Benchmark for urea (CH4ON2) (P-421m)

### C33
| source | value | notes |
|---|---|---|
| r2SCAN+rVV10 | 77.3 GPa | calculated |
| lab | 51 GPa | 298 K, adiabatic constants |

### C66
| source | value | notes |
|---|---|---|
| r2SCAN+rVV10 | 23.9 GPa | calculated |
| lab | 10.6 GPa | 293 K, adiabatic constants |

### C13
| source | value | notes |
|---|---|---|
| r2SCAN+rVV10 | 12.1 GPa | calculated |
| lab | 9.2 GPa | 293 K, adiabatic constants |

### C44
| source | value | notes |
|---|---|---|
| r2SCAN+rVV10 | 9.2 GPa | calculated |
| lab | 6.2 GPa | 293 K, adiabatic constants |

### Band gap
| source | value | notes |
|---|---|---|
| HSE12s | 6.82 eV | calculated |
| QSGW | 8.98 eV | calculated |
| r²SCAN | 5.58 eV | calculated |
| r2SCAN+rVV10 | 5.50 eV | calculated |
| rMGGAC | 6.16 eV | calculated |
| GW (G0W0 from HSE06) | 8.41 eV | calculated |
| rVV10 | 4.69 eV | calculated |
| HSE06 | 6.65 eV | calculated |
| LDA | 4.90 eV | calculated |
| HSE06+D3 | 6.69 eV | calculated |
| GGA-PBE | 4.98 eV | calculated |
| GLLB-SC | 8.80 eV | calculated |
| MGGAC | 6.16 eV | calculated |
| TASK | 7.16 eV | calculated |
| lab | 6.18 eV | optical gap, optical data |

### C12
| source | value | notes |
|---|---|---|
| r2SCAN+rVV10 | 19 GPa | calculated |
| lab | 10.7 GPa | 293 K, adiabatic constants |